Bi2Ga2Al2Se9 (space group Pbam) by PBE+D3(BJ) → theoretical energy band gap 0.49 eV
Bi<sub>4</sub>AsO<sub>4</sub>Br (space group No. 12), at 0.5 gigapascals by LDA → theoretical energy band gap 0.00 eV
Ge<sub>2</sub>SSe (space group No. 11), +3.6% (001) biaxial strain, out-of-plane dimension fixed by r2SCAN → theoretical energy band gap 1.34 eV; vs observed: unstrained Ge2SSe (alloy, Pnma): band gap = 1.38 eV (polarised absorption and photoreflectance)
Sr2FeO3F (space group P4/nmm), spins ferromagnetic by PBEsol → theoretical energy band gap 0.00 eV
ScAlO<sub>3</sub> (space group No. 161) by GW (G0W0 from PBE) → theoretical energy band gap 7.24 eV
PbZrO<sub>3</sub> (space group No. 99), (001) biaxial strain, ε = +1.5% by LDA → theoretical energy band gap 2.11 eV
SnGeSi2O8 (space group C2/m) by HSE06@PBE → theoretical energy band gap 4.51 eV
InAl<sub>5</sub>N<sub>6</sub> (space group No. 8), (100) biaxial strain, ε = +2.4% by HSE06@PBE → theoretical energy band gap 3.82 eV
AuCuSn<sub>8</sub> (space group No. 21), (001) biaxial strain, ε = +1% by PBEsol → theoretical energy band gap 0.00 eV
fcc Ca (space group No. 225), at 1 gigapascals by LDA → theoretical energy band gap 0.00 eV; vs observed: Ca (fcc, Fm-3m) at ambient pressure: band gap = 0 eV (a metal, no gap)
K<sub>2</sub>AgF<sub>4</sub> (space group No. 139), (110) biaxial strain, ε = -0.75% by r2SCAN → theoretical energy band gap 0.00 eV
CaMgOS (space group R3m), at 7.5 GPa by HSE06@PBE → theoretical energy band gap 3.49 eV
NaCuO (space group No. 139), (001) biaxial strain, ε = -3.6% by HSE06+D3(BJ) → theoretical energy band gap 2.45 eV
LaBiAl<sub>2</sub>O<sub>6</sub> (space group No. 121), (001) biaxial strain, ε = +3.6% by PBE0@PBE → theoretical energy band gap 4.61 eV
HfTi<sub>3</sub>O<sub>8</sub> (space group No. 71) by GFN1-xTB (tight binding) → theoretical energy band gap 1.47 eV
K<sub>2</sub>TaNbO<sub>6</sub> (space group No. 123) by PBE → theoretical energy band gap 1.53 eV; vs observed: KTa0.5Nb0.5O3 (alloy): band gap = 3.6 eV
InGa<sub>3</sub>Sb<sub>4</sub> (space group No. 215), (111) biaxial strain, ε = -1.5% by PBE → theoretical energy band gap 0.00 eV; vs observed: unstrained Ga0.75In0.25Sb (alloy, F-43m): band gap = 0.5 eV (polycrystal, 300 K, electrical and optical)
Sr<sub>3</sub>P<sub>4</sub> (space group No. 43), uniaxial [001] strain of +1.5% by PBE → theoretical energy band gap 0.94 eV
Pt<sub>2</sub>Bi (space group No. 129), (100) biaxial strain, ε = +1% by PBEsol → theoretical energy band gap 0.00 eV
MgCdTe2 (space group P-4m2) by PBEsol → theoretical energy band gap 1.45 eV
3R-CuInO<sub>2</sub>, (10-10) biaxial strain, ε = +1% by HSEsol → theoretical energy band gap 1.55 eV
TiSiO<sub>4</sub> (space group No. 20), lattice fixed to that of GeSiO<sub>4</sub> by optB88-vdW → theoretical energy band gap 4.16 eV
HfGeSi<sub>4</sub>P<sub>8</sub> (space group No. 82) by PBE → theoretical energy band gap 0.00 eV
4H-SnS<sub>2</sub>, +1.6% (0001) biaxial strain, out-of-plane dimension fixed by HSE06 → theoretical energy band gap 1.88 eV; vs observed: unstrained SnS2 (4-layer polytype, P63mc): band gap = 2.22 eV (optical absorption)